First-principles data

InAl2AsBi2 (P3m1), on the lattice of InAl2AsSb2; PET-MAD-S 1.6 (machine-learned potential) (remark: without LO-TO splitting); highest optical phonon frequency at Γ 330 cm-1
NaBO2 (C2/c); r2SCAN+D3(BJ); volume per atom 10.1 Å³ per atom; vs expt.: NaBO2 (R-3c): volume = 11.08 Å³/atom (diffraction)
LuBr2Cl (P1); r2SCAN+rVV10; lowest zone-center optical phonon frequency (negative if imaginary) 50.74 cm-1
CaMgS2 (P4/mmm), +2.4% biaxial strain in the (001) plane; LC-ωPBE; calculated band gap 8.06 eV
AgCu2Sn2 (P-6m2); AM05; density of electronic states g(E) within roughly 0.2 eV on either side of the Fermi level 0.359 states/eV per atom
ordered Ag2ZnSiSe1.5S2.5 (P1), +1.5% uniaxial strain along [100]; r2SCAN; volume per atom 22.2 Å³ per atom
Ti2CuAl3 (R-3m), +2.25% biaxial strain in the (11-20) plane; HSE06; volume per atom 15.7 Å³ per atom
CaAg2In (Fm-3m); PBEsol (remark: doubtful); average electron speed at the Fermi level 8.046 10⁵ m/s
wurtzite CdSe (P63mc), -1% biaxial strain in the (10-10) plane; TPSS; calculated E_g (direct) 0.770 eV; vs expt.: unstrained CdSe (P63mc): band gap = 1.7 eV (300 K)
ordered In0.6Ga0.2Al0.2N (R3m); r2SCAN+rVV10; CBM effective mass 0.08 m_e
VAu3 (Pm-3m); HSE06; volume per atom 17.5 Å³ per atom
SrRh2Sn2 (I4/mmm); r2SCAN; basal-plane resistivity due to electron-phonon scattering at 300 K 23.31 μΩ cm; phonon resistivity ρ_ph parallel to c at T = 300 K 11.91 μΩ cm; λ 0.228; electronic MFP λ_e (T = 300 K) 13.05 nm